Crystal & Space group & System & experiment & Method & Remark & Result \\
\hline
monoclinic MgZn$_{5}$Te$_{2}$Se$_{4}$ & Cm, monoclinic & - & - & LDA & - & volume per atom 24.3 Å³ per atom \\
TaAu5 & Cmmm & - & - & MACE-MPA-0 (machine-learned potential) & doubtful: it relaxed to a cell whose proportions differ from the given one's by over 8%; without LO-TO splitting & highest optical phonon frequency at Γ 129 cm-1 \\
hexagonal MgZnO$_{2}$ & P6$_{3}$mc, hexagonal & - & Mg0.5Zn0.5O (alloy): band gap 4.5 eV (film) & HSE06 & - & calculated energy band gap 3.30 eV \\
rhombohedral In$_{5}$P$_{2}$AsSb$_{2}$ & R3m, rhombohedral & - & - & r2SCAN & - & calculated energy band gap 0.00 eV \\
monoclinic MgCd$_{2}$ZnSO$_{3}$ & Pm, monoclinic & +1.6% [010] uniaxial strain & - & HSE12s & - & calculated energy band gap 2.01 eV \\
tetragonal CuHg$_{2}$ScSe$_{4}$ & I-4, tetragonal & - & - & PBEsol & - & B$_{0}$ 58 GPa \\
orthorhombic Ti$_{3}$Ta$_{2}$NbW$_{3}$Al$_{3}$ & Imm2, orthorhombic & - & - & PBEsol & - & B$_{0}$ 188 GPa \\
tetragonal Au$_{2}$MgZn & P4/mmm, tetragonal & - & - & r2SCAN & - & ΔH$_{f}$ -0.42 eV/atom \\
CuAu-ordered copper aluminum diselenide & - & -1.6% [110] uniaxial strain & - & LDA & - & strain energy per atom 0.641 meV atom⁻¹; applied uniaxial stress (σ > 0 for tension) -0.633 GPa \\
tetragonal TiCo$_{2}$Pt & P4/mmm, tetragonal & ε$_{biax}$ = -1.5% in the (001) plane & - & SevenNet-l3i5 (machine-learned potential) & - & softest optical mode frequency at q = 0 (negative if unstable) -38.21 cm-1 \\
chalcopyrite CuBSe$_{2}$ & - & ε$_{biax}$ = -3% in the (100) plane & - & HISS+SOC & - & calculated energy band gap 2.47 eV \\
tetragonal MoNbAl$_{2}$ & P4/mmm, tetragonal & - & - & PBEsol & - & ΔH$_{f}$ -0.18 eV/atom \\
tetragonal WNi$_{4}$ & I4/mmm, tetragonal & - & - & PBEsol+DMFT & - & maximum long-time d-shell magnetic moment in the paramagnetic phase 0.296 μ_B; instantaneous d-shell moment (maximum over sites) 1.043 μ_B; m*/m$_{band}$ 1.857 \\
tetragonal Zr$_{2}$InAl & P4/mmm, tetragonal & ε$_{biax}$ = -0.5% in the (100) plane & - & r2SCAN & - & volume per atom 20.4 Å³ per atom \\
tetragonal MgSO$_{4}$ (magnesium sulfate) & I4$_{1}$/amd, tetragonal & - & - & HSEsol & - & calculated minimum direct energy gap 7.918 eV \\
tetragonal Hg$_{2}$ZnSe$_{2}$Te & I-4m2, tetragonal & - & - & Stillinger-Weber (force field) & - & second-order elastic constant C$_{44}$ 20.48 GPa; Poisson's ratio ν$_{H}$ in the Hill approximation 0.351; v$_{L}$ (polycrystal) 3.121 km/s; shear sound speed (polycrystalline) 1.497 km/s; Debye temperature Θ$_{D}$ from the average sound velocity 165.4 K \\
Pb7Si3C4 & R3m & - & - & PET-MAD-S 1.6 (machine-learned potential) & - & volume per atom 22.5 Å³ per atom \\
tetragonal In$_{4}$GaAl$_{3}$As$_{8}$ & P-4m2, tetragonal & - & - & r2SCAN & - & volume per atom 25.5 Å³ per atom \\
CaPb2WO6 & C2/m & - & - & HSE06 & - & calculated energy band gap 3.05 eV \\
trigonal ZnSbAs & P3m1, trigonal & - & - & r2SCAN & without LO-TO splitting & highest optical phonon frequency at Γ 153 cm-1 \\
cubic Au$_{3}$VTe$_{4}$ & P-43m, cubic & in the Ag$_{3}$VTe$_{4}$ lattice & - & HSE06 & - & softest optical mode frequency at q = 0 (negative if unstable) 35.85 cm-1 \\
tetragonal CdHgTe$_{2}$ & P-4m2, tetragonal & - & - & r2SCAN & - & average κ$_{L}$ at 300 K 1.294 W/(m·K); κ$_{L}$ perpendicular to c at 300 K 1.356 W/(m·K); directionally averaged lattice thermal conductivity at 300 K without isotope scattering 1.298 W/(m·K) \\
L12 Fe$_{3}$Pt & Pm-3m, cubic & - & volume 14.49 Å³/atom (diffraction) & TM & - & volume per atom 12.6 Å³ per atom \\
monoclinic Ti$_{2}$MoZr$_{6}$N$_{3}$ & C2/m, monoclinic & -3% [010] uniaxial strain & - & PBEsol & without LO-TO splitting & highest optical phonon frequency at Γ 682 cm-1 \\